DFT results

crystal	symmetry	case	theory	volume [Å³/atom]	expt.
cubic ordered Si0.125Ge0.875	P-43m	under biaxial strain of -1% in the (001) plane	MS2	22.2	-
rhombohedral Bi3AlO6	R3	-	PBE	14.6	-
AlB2-type MgB2	P6/mmm	at 9 gigapascals	r2SCAN	9.0	MgB2 (P6/mmm) at ambient pressure: volume 9.68 Å³/atom (diffraction)
monoclinic RuPt2NiSi4	Pm	-	PBE	14.3	-
orthorhombic SrInGe	Pnma	-	MACE-MPA-0 (machine-learned potential)	27.8	-
Au	Fm-3m	-	LDA	16.6	volume 16.88 Å³/atom (293 K, diffraction)
NiCo2S4	Fd-3m	-	CHGNet 0.3.0 (machine-learned potential)	14.5	-
monoclinic Ta2Nb4C3	Cm	-	SevenNet-0 (machine-learned potential)	14.2	-
rhombohedral InBPSb	R3m	at 1.5 gigapascals	r2SCAN	21.5	-
rhombohedral ordered Si0.5Sn0.5	R3m	-	GFN1-xTB (tight binding)	27.1	-
Zr3O	R-3c	-	MACE-MPA-0 (machine-learned potential)	18.5	volume 17.83 Å³/atom (diffraction)
trigonal B3AlN3As	P3m1	-	PET-MAD-S 1.6 (machine-learned potential)	8.6	-
orthorhombic ordered Ge0.25Si0.75C	Pmm2	at 4 gigapascals	GFN1-xTB (tight binding)	11.6	-
monoclinic RuCo	C2/m	+2.25% axial strain in the [010] direction	PBE	12.4	-
monoclinic Al2AsN	Cm	-	r2SCAN	15.6	-
TiMoN2	P-3m1	-	r2SCAN	9.8	-
SiO2	Ima2	-0.75% uniaxial strain along [100]	Tersoff (force field)	18.7	unstrained SiO2 (P3221): volume 12.56 Å³/atom (298 K, diffraction)
hexagonal CsMnI3	P6_3/mmc	under biaxial strain of -3.6% in the (0001) plane	r2SCAN	38.8	unstrained CsMnI3 (P63/mmc): volume 40.42 Å³/atom (diffraction)
trigonal ordered Ga0.5In0.5Sb	P3m1	-	LDA	30.7	-
cubic Ag2S	Pn-3m	-	PBEsol	25.2	Ag2S (P21/c): volume 18.95 Å³/atom (diffraction)
rhombohedral Si2CGe	R3m	+3% axial strain in the [0001] direction	PBEsol	14.8	-
cubic TlI	-	-	r²SCAN+rVV10	36.9	volume 36.99 Å³/atom (diffraction)
antiperovskite Sr3SnO	Pm-3m	-	PBEsol	26.6	-
tetragonal AlSb	I-4m2	-	PET-OMat-S (machine-learned potential)	23.6	AlSb (F-43m): volume 28.86 Å³/atom (diffraction)
orthorhombic MgSiN2	Pna2_1	-	PBE+D3(BJ)	10.7	-
monoclinic BiP6	C2/m	-	WC	18.8	-
tetragonal ordered AgI0.5Br0.5	P4/mmm	-	PBE+D3	26.4	-
B2 W0.5Mo0.5	-	-	PBE+rVV10L	15.9	-
orthorhombic PbI2	Cmce	-	rev-vdW-DF2	43.2	PbI2 (R-3m): volume 41.84 Å³/atom (diffraction)
Ba3Mg2HgB3O9F3	R3	-	PBE	14.7	-
rhombohedral InGaZnO4	R3m	-1% axial strain in the [11-20] direction	PET-OMat-S (machine-learned potential)	12.1	-
Ge2SiN4	P21/m	-	MACE-MPA-0 (machine-learned potential)	11.9	-